Calculated properties

open-framework Si (Si24) in Cmcm by DFT (PBEsol) (remark: without LO-TO splitting) -> highest zone-center phonon frequency 528 cm-1; vs experiment: Si (Fd-3m): highest zone-centre phonon 520.9 cm⁻¹ (Raman)